{"compound": "AlB2Fe2 MAB phase(0 6 1) slab", "method": "r²SCAN", "γ_surf [J m⁻²]": 2.40}
{"compound": "zinc-blende BeS", "space_group": "No. 216", "method": "HSE06", "calculated E_g^dir [eV]": 6.78}
{"compound": "SbTaTi(0 0 1) slab", "space_group": "No. 139", "method": "PET-MAD, on structures that it relaxed and DFT didn't", "remark": "on (001), C next to Sb, Ta and Ti, O to Ti", "CO dissociation barrier starting from the gas-phase molecule, with energies and relaxed structures from a machine-learned interatomic potential [eV]": 1.90, "CO dissociation barrier from the adsorbed state, with energies and relaxed structures from a machine-learned interatomic potential [eV]": 3.19, "CO dissociation TS energy from a machine-learning potential on structures it optimized [eV]": 1.90, "CO dissociation final-state energy E_FS (adjacent fragments, ML potential energies and geometries) [eV]": 0.38}
{"compound": "NbW4(5 1 0) slab", "space_group": "No. 12", "method": "r²SCAN", "γ_surf [J m⁻²]": 3.29}
{"compound": "Ca12IrV7O32", "space_group": "P1", "method": "HSE06", "calculated E_g^dir [eV]": 2.78}
{"compound": "pyrochlore Gd2O7Ti2", "method": "r2SCAN+U", "modulus of rigidity (G) [GPa]": 107, "Young's modulus [GPa]": 273}
{"compound": "Hf15MoO32", "space_group": "No. 1", "method": "r²SCAN", "D_calc [g/cc]": 9.90, "energy above the lowest-energy combination of other phases [meV atom⁻¹]": 15, "cohesive energy E_c [eV per atom]": 7.68}
{"compound": "Ga2Se2Te", "space_group": "No. 9", "method": "r2SCAN+rVV10", "D_calc [g/cc]": 5.33, "energy above the lowest-energy combination of other phases [meV atom⁻¹]": 30, "cohesive energy E_c [eV per atom]": 3.36}
{"compound": "Ni4Pa3Si4", "space_group": "No. 71", "method": "r²SCAN", "V/N [Å^3/atom]": 16.3}
{"compound": "MgNi3Si2", "space_group": "No. 194", "method": "r²SCAN", "modulus of rigidity (G) [GPa]": 73, "Young's modulus [GPa]": 187}
{"compound": "HfLuN2", "space_group": "No. 166", "method": "r²SCAN", "modulus of rigidity (G) [GPa]": 179, "Young's modulus [GPa]": 429}
{"compound": "HfZn2Ge", "space_group": "P4/mmm", "system": "(001) surface", "method": "r²SCAN", "γ_surf [J m⁻²]": 1.15}
{"compound": "F48Mo8ScY7", "space_group": "No. 148", "method": "r2SCAN+U", "D_calc [g/cc]": 3.53, "energy above the lowest-energy combination of other phases [meV atom⁻¹]": 48}
{"compound": "Ba3MnNb2O9", "space_group": "No. 164", "method": "r2SCAN+U", "total magnetic moment per atom [μ_B/atom]": 0.00, "observed": "saturation moment per atom 0.3267 μB (polycrystal, in a saturating field, 1.5 K, dc magnetization up to 35 T)"}
{"compound": "Ag2BeO4Si(1 0 1) slab", "space_group": "No. 29", "method": "r²SCAN", "remark": "may be polar", "γ_surf [J m⁻²]": 0.84}
{"compound": "AsSZr", "space_group": "No. 129", "method": "r2SCAN+rVV10", "D_calc [g/cc]": 6.02, "energy above the lowest-energy combination of other phases [meV atom⁻¹]": 123, "cohesive energy E_c [eV per atom]": 5.35, "Fermi-level density of states [per eV per atom]": 0.40}
{"compound": "NPr3Sn(1 1 0) slab", "space_group": "No. 221", "method": "r²SCAN", "γ_surf [J m⁻²]": 0.96}
{"compound": "chalcostibite CuSbS2", "space_group": "Pnma", "system": "(013) surface", "method": "r²SCAN", "γ_surf [J m⁻²]": 0.29}
{"compound": "CoLa2(2 0 -1) slab", "space_group": "No. 12", "method": "RPBE", "remark": "on (20−1), next to La", "dissociative chemisorption energy of H2 with fragments on neighbouring sites at the RPBE level [eV]": -1.00}
{"compound": "Pd5Sn2(1 2 0) slab", "space_group": "No. 72", "method": "r²SCAN", "γ_surf [J m⁻²]": 1.19}
{"compound": "BaCrF5", "space_group": "P212121", "method": "r2SCAN+U", "D_calc [g/cc]": 4.83, "energy above the lowest-energy combination of other phases [meV atom⁻¹]": -77}
{"compound": "2H-Se2V", "method": "r2SCAN+rVV10", "highest magnetic moment on any atom [μB]": 1.05, "saturation magnetisation μ_0M_s [T]": 0.00, "energetic preference for ferromagnetism over the lowest-lying alternative ordering [meV per magnetic atom]": -2}
{"compound": "B4Mg", "space_group": "No. 62", "method": "DD-r2SCANH", "calculated VBM–CBM gap [eV]": 0.76}
{"compound": "CaGaN(0 0 1) slab", "space_group": "No. 129", "method": "r²SCAN", "remark": "on (001), nearest to Ca and N", "dissociative adsorption barrier of gas-phase H2 (r2SCAN) [eV]": 0.155, "dissociation barrier of adsorbed H2 (r2SCAN) [eV]": 0.22, "E_TS for H2 dissociation in r2SCAN [eV]": 0.15}